{"formula": "orthorhombic ordered Ta₀.₅Nb₀.₅N", "sg": "No. 44", "case": "(100) face, 10.1 Å thick", "xc": "HSE06 hybrid DFT", "remark": "doubtful: the step to a band edge, which was taken from another method's bands, may not hold here", "theoretical E_gap [eV]": 0.0}
{"formula": "orthorhombic titanium orthosilicate", "sg": "No. 65", "xc": "DFT (PBE)", "theoretical E_gap [eV]": 1.1}
{"formula": "Zr", "case": "(11-20) film, about 8 Å thick", "xc": "DFT (PBEsol)", "theoretical E_gap [eV]": 0.0}
{"formula": "MnCoPd2", "sg": "Pmmm", "case": "(110) surface, 6.7 Å film", "xc": "DFT (PBE)", "theoretical E_gap [eV]": 0.0}
{"formula": "L10 iron platinum", "sg": "No. 123", "case": "(101) face, 17.5 Å thick", "xc": "DFT (PBEsol)", "theoretical E_gap [eV]": 0.0}
{"formula": "wurtzite gallium arsenide", "xc": "HSE06 hybrid DFT", "theoretical E_gap [eV]": 1.1, "lab value": "GaAs (cubic, F-43m): band gap 1.35 eV"}
{"formula": "tetragonal PbSnO₂ (lead tin oxide)", "sg": "No. 99", "case": "2D sheet, number of layers: 1", "xc": "LDA (VWN)", "theoretical E_gap [eV]": 2.5}
{"formula": "face-centered cubic ruthenium", "xc": "LAK", "theoretical E_gap [eV]": 0.0, "lab value": "Ru (phase not stated): band gap 0 eV (a metal, no gap)"}
{"formula": "trigonal Zr₂TiN₃ (zirconium titanium nitride)", "sg": "No. 164", "xc": "DFT (PBEsol)", "theoretical E_gap [eV]": 0.0}
{"formula": "InBAl2Sb4", "sg": "Pmm2", "xc": "TPSS", "theoretical E_gap [eV]": 0.0}
{"formula": "WPSb", "sg": "Cmc21", "case": "(010) surface, 6.0 Å film", "xc": "DFT (PBEsol)", "remark": "doubtful: the gap is so narrow that the bands may be crossed or inverted", "theoretical E_gap [eV]": 0.1}
{"formula": "rhombohedral Lu₂AlGaO₆ (lutetium aluminum gallium oxide)", "sg": "No. 146", "xc": "DFT (PBEsol)", "theoretical E_gap [eV]": 4.3}
{"formula": "wurtzite tin carbide", "sg": "No. 186", "case": "(101̄0) face, 6.1-Å-thick slab passivated with hydrogen", "xc": "PW91", "theoretical E_gap [eV]": 2.5}
{"formula": "CuAlTe2", "sg": "I-42d", "xc": "PBE+D3(BJ)", "theoretical E_gap [eV]": 1.0, "lab value": "band gap 2.06 eV (chalcopyrite, 300 K)"}
{"formula": "monoclinic ordered Ge₀.₂Si₀.₈", "sg": "No. 12", "case": "(100) face, 5.6-Å-thick slab passivated with hydrogen", "xc": "GLLB-SC", "theoretical E_gap [eV]": 2.9, "lab value": "Ge0.2Si0.8 (alloy, amorphous): optical gap 1.62 eV (film, hydrogenated (a-Si1-xGex:H), glow discharge)"}
{"formula": "rhombohedral ordered In₀.₅Ga₀.₅S", "sg": "No. 160", "case": "2D sheet, thickness of 4 layers", "xc": "HSE06@PBE", "theoretical E_gap [eV]": 1.6}
{"formula": "LiNbO3-type GaFeO₃", "xc": "DFT (PBEsol)", "remark": "not the ground state; doubtful: the gap is so narrow that the bands may be crossed or inverted", "theoretical E_gap [eV]": 0.1, "lab value": "GaFeO3 (rhombohedral, R3c): band gap 2.26 eV (film, nanostructure, UV-vis absorption)"}
{"formula": "hexagonal lithium antimonide", "xc": "PBE0", "theoretical E_gap [eV]": 1.6, "lab value": "band gap 1.0 eV (α, Na3As type, thermal gap, approximate)"}
{"formula": "tetragonal Cu-Rh compound CuRh", "sg": "No. 123", "xc": "DFT (PBEsol)", "theoretical E_gap [eV]": 0.0}
{"formula": "monoclinic WMoC (tungsten molybdenum carbide)", "sg": "No. 14", "xc": "DFT (PBE)", "theoretical E_gap [eV]": 0.0}
{"formula": "rhombohedral perovskite potassium niobate", "xc": "DFT (PBEsol)", "theoretical E_gap [eV]": 2.4}
{"formula": "Na3HF2", "sg": "C2/m", "case": "(001) surface, 12.7 Å film", "xc": "PW91", "theoretical E_gap [eV]": 3.9}
{"formula": "CsRbFCl", "sg": "P4mm", "case": "(110) surface, 12.6 Å film", "xc": "HSE03", "theoretical E_gap [eV]": 5.6}
{"formula": "GeSiO4", "sg": "I41md", "case": "(110) surface, 8.6 Å film", "xc": "DFT (PBE)", "theoretical E_gap [eV]": 3.0}